Mo₂C (space group P3̄1m) by DFT (r2SCAN) -> lattice constant a 5.216 Å, lattice constant c 4.753 Å
CuZn3InS5 (space group P1), Si substituting for In (site 1 of 2), 1 in 4 by MS1 (remark: doubtful: it includes the strain energy of another functional's geometry) -> substitution energy 1.95 eV
Al₆P₃As₂Sb (space group Cm), substitutional beryllium impurity at the aluminum site (site 4 of 6), 1 out of 36 by DFT (r2SCAN) -> lattice constant a 13.28 Å, lattice constant b 3.957 Å, lattice constant c 11.36 Å, mean distance from the doped site to its 4 nearest neighbours 2.298 Å, change in volume per atom -0.813 %
Co₄Al₅Si (space group C2/m), (010)-oriented surface, t_film = 5.9 Å by DFT (r2SCAN) -> density of states within about 0.2 eV of the Fermi level 0.683 states/eV per atom
MgBi2O6 (space group P42/mnm), (001) surface, 14.7 Å film by PBEsol+D3(BJ) -> surface energy 2.04 J/m2
Cu3Au-type Pt₃In, substitutional aluminum impurity at the platinum site, 1 out of 24 by DFT-PBEsol -> substitution energy -1.68 eV
SrSnS₂ (space group Cm), (010)-oriented surface, t_film = 5.9 Å by GW (G₀W₀@PBE) -> theoretical smallest direct gap 3.234 eV
W2Mo3S2Se8 (space group Cm) by r2SCAN+D3(BJ)-ATM -> formation energy -0.77 eV/atom
Pb₅SnS₄Se₂ (space group P3̄m1) by DFT-PBEsol -> bulk modulus 58 GPa
ScWN₃ (space group P2₁/m), (001)-oriented surface, t_film = 15.0 Å by hybrid DFT (HSE06) -> theoretical smallest direct gap 2.910 eV
PtAg5 (space group P4/mmm) by DFT-PBEsol -> volume 16.3 Å³/atom
Hf₆IrPt (space group Pm3̄) by vdW-DF-cx -> density of states within about 0.4 eV of the Fermi level 1.074 states/eV per atom
Ba₅Bi₂O₂ (space group C2/m) by HISS -> theoretical band gap 1.56 eV
Cd4HgS4Se (space group Cm) by hybrid DFT (HSE06) -> theoretical band gap 1.46 eV
IrCuO4 (space group I41md) by DFT-PBEsol -> theoretical band gap 0.00 eV
Y₄Ni₄Ga (space group C2/m) by DFT-PBEsol -> formation energy -0.50 eV/atom
InAlAsSb (space group Pmn2₁), (110)-oriented surface, t_film = 11.2 Å by hybrid DFT (HSE06) -> theoretical smallest direct gap 1.628 eV
Sc₃FeGa₃Sn₂ (space group P6̄2m) by DFT (LDA) -> density of states within about 0.2 eV of the Fermi level 0.321 states/eV per atom
SnSTe (space group C2), neutral hydrogen interstitial, 24-site supercell, all Δμ = 0 relative to the elemental phases by PET-OMAD-S (machine-learned potential) -> formation energy 0.17 eV
CaCuBi (space group P4/nmm) by DFT (r2SCAN) (remark: without LO-TO splitting) -> highest zone-center phonon frequency 174 cm-1
Sc₅Co₂In₄ (space group Pbam), (100)-oriented surface, t_film = 3.7 Å by DFT-PBEsol -> work function 3.32 eV
Zr₂GaS₄ (space group P2/m) by BLYP -> density of states within about 0.4 eV of the Fermi level 0.330 states/eV per atom
orthorhombic SiP2 (space group Pnma), sheet, 2 layers by r2SCAN+rVV10 -> theoretical smallest direct gap 1.583 eV; vs observed: bulk SiP2 (orthorhombic layered, Pnma): smallest direct gap = 2.26 eV (polarisation-resolved reflectance contrast)
Ca₂PF (space group Pmmn), (010)-oriented surface, t_film = 8.5 Å by LAK (remark: doubtful: it includes the strain energy of another functional's geometry) -> surface energy 0.86 J/m2